## cubic BaZrO3 [Pm-3m], started as P4mm
DFT-PBEsol results
computed band gap: 3.11 eV
lab value: band gap 5.0 eV (perovskite, powder, optical spectroscopy)